Task: estimate the TASK result for tetragonal CaBa₂F₆ [#139] (remark: doubtful).
Answer: directionally averaged hole effective mass (harmonic mean) 4.693 m₀

Q: What does r2SCANh give for monoclinic In₂CuAgSe₂Te₂ [#5]?
A: The calculated bandgap energy is 0.74 eV.

Task: estimate the r2SCAN meta-GGA result for Ta2TiMo5 [I4/mmm].
Answer: bulk modulus K 235 GPa

Task: estimate the r2SCAN meta-GGA result for tetragonal AgAuTi [#107] (on the lattice of ScAuAg).
Answer: net magnetic moment μ 0.23 μB/atom

Task: estimate the DFT (PBEsol) result for monoclinic CuAg₂S₂ [#14] (at 16 GPa).
Answer: d_max from Cu to its first coordination shell 2.255 angstrom and relative volume variation -17.38 %

Q: What does HSE06 hybrid DFT give for tetragonal lead orthogermanate [#139] (at 16 GPa)?
A: The unit-cell parameter a is 3.727 angstrom, the c is 12.35 angstrom, the mass density is 10.66 g/cm3, the average nearest-neighbor distance ⟨dNN⟩ is 2.037 angstrom and the mean first-shell distance at the Pb site is 2.475 angstrom.

Q: What does M05 give for orthorhombic rubidium germanium chloride [#63]?
A: The calculated minimum vertical band gap is 4.591 eV.
Measurements on RbGeCl3 (P21/m) find an optical gap of 3.9 eV (powder, UV-visible absorption edge).

Q: What does SevenNet-l3i5+D3(BJ) (machine-learned potential) give for Bi2TaSbO8 [P2/c]?
A: The atomic volume is 15.8 Å^3/atom.

Task: estimate the DFT (PBEsol) result for Ti4MoC2N3 [R3m].
Answer: atomic volume 9.6 Å^3/atom

Q: What does SCAN+rVV10 give for tetragonal TiLa₂N₂Te₂ [#139]?
A: The ΔHf is -1.77 eV atom⁻¹.

Q: What does SevenNet-l3i5 (machine-learned potential) give for ScRhGe [P-62m] (-0.8% uniaxial strain along [11-20])?
A: The strain energy per atom is 0.384 meV atom⁻¹ and the uniaxial stress (+ tensile, − compressive) is -0.921 GPa.

Task: estimate the DFT (PBEsol) result for tetragonal AlCo₄Pt₄ [#139].
Answer: elastic stiffness c44 152.6 GPa, Poisson's ratio (Hill) 0.301, polycrystalline longitudinal sound velocity 4.913 km/s, transverse wave speed cT in a polycrystalline solid 2.619 km/s and θD from elastic constants 371.0 K

Q: What does r2SCAN meta-GGA give for hexagonal Zr₂SiC [#194] (+1% biaxial strain in the (0001) plane)?
A: The unit-cell parameter a is 3.358 angstrom, the c is 13.45 angstrom, the mass density is 5.625 g/cm3, the average nearest-neighbor distance ⟨dNN⟩ is 2.454 angstrom, the min. C–1NN distance is 2.325 angstrom and the d_max from C to its first coordination shell is 2.325 angstrom.

Task: estimate the r2SCAN meta-GGA result for monoclinic Zn₄Cd₃SSe₆ [#8].
Answer: directionally averaged hole effective mass (harmonic mean) 0.296 m₀

Task: estimate the DFT (PBEsol) result for tetragonal MgPb₄Se₂Te₃ [#107].
Answer: electron effective mass 0.18 m₀

Task: estimate the HSE06 hybrid DFT result for rhombohedral Ni₃Te₄ [#166] (at 5 GPa).
Answer: electronic density of states near the Fermi level (within about 0.2 eV) 0.514 states/eV per atom